Experimentally, CrBr3 (R-3) has a net moment of 0.75 μB/atom (by SQUID magnetometry, on single crystals).
Task: estimate the r²SCAN+rVV10 result for rhombohedral CrBr₃.
Answer: total magnetic moment per atom 0.8 μB per atom